Cs3Fe2Cl9 (P63/mmc): calculated and measured properties

Volume: lab: 28.79 Å³/atom (diffraction) | calculated: r²SCAN+U+rVV10 28.33 Å³/atom; r²SCAN+rVV10 28.16 Å³/atom